Simulation summary

Q: What does DFT (r2SCAN) give for MnNiSb2 (P-3m1)?
A: The log moment slope with log volume is 0.84 and the hydrostatic bulk modulus is 77.9 GPa.

Task: estimate the DFT (r2SCAN) result for MnPt$_{2}$Cu (I4/mmm).
Answer: log moment slope with log volume 0.48 and hydrostatic bulk modulus 192 GPa

Task: estimate the DFT (r2SCAN) result for V$_{4}$RuGa (P4/mmm).
Answer: log moment slope with log volume 2.43 and hydrostatic bulk modulus 184 GPa

Q: What does DFT (r2SCAN) give for Ta$_{2}$Ni$_{3}$Ga (P6$_{3}$/mmc)?
A: The log moment slope with log volume is 2.47 and the hydrostatic bulk modulus is 217 GPa.

Q: What does DFT (r2SCAN) give for YFe$_{11}$Si (C2/m)?
A: The log moment slope with log volume is 0.75 and the hydrostatic bulk modulus is 130 GPa.

Task: estimate the r²SCAN+U result for BaSr$_{7}$Mn$_{3}$Ti$_{5}$O$_{24}$ (Cm).
Answer: log moment slope with log volume 0.49 and hydrostatic bulk modulus 184 GPa

In experiments on VO2 (monoclinic M1, P21/c), the bulk modulus is 194 GPa (single crystal, 300 K, single-crystal XRD equation of state).
Q: What does r²SCAN+U give for VO$_{2}$ (P2$_{1}$/c)?
A: The log moment slope with log volume is 0.46 and the hydrostatic bulk modulus is 196 GPa.

Task: estimate the DFT (r2SCAN) result for Sc2Ti2CBi2 (I4/mmm).
Answer: log moment slope with log volume 4.59 and hydrostatic bulk modulus 75.3 GPa

Task: estimate the DFT (r2SCAN) result for La$_{2}$MnIr$_{2}$ (Immm).
Answer: log moment slope with log volume 0.52 and hydrostatic bulk modulus 97.3 GPa

Task: estimate the DFT (r2SCAN) result for Ca$_{2}$MgRuO$_{6}$ (C2/m).
Answer: log moment slope with log volume 0.07 and hydrostatic bulk modulus 145 GPa

Q: What does r²SCAN+U give for Mn3Cr2O8 (C2/m)?
A: The log moment slope with log volume is 0.23 and the hydrostatic bulk modulus is 128 GPa.

Q: What does r²SCAN+rVV10 give for Ni$_{2}$Se (Cmcm)?
A: The log moment slope with log volume is 1.05 and the hydrostatic bulk modulus is 45.1 GPa.